- hexagonal-diamond Ge (space group P63/mmc, no. 194): rev-vdW-DF2 volume 24.2 Å³ per atom; vs measured: Ge (Fd-3m): volume 22.64 Å³/atom (298 K, diffraction)
- 2H-CSi: DFT-LDA hole mass (harmonic mean over directions) 0.746 m_e; vs measured: CSi (6H, P63mc): hole mass 1 m_e (single overall value)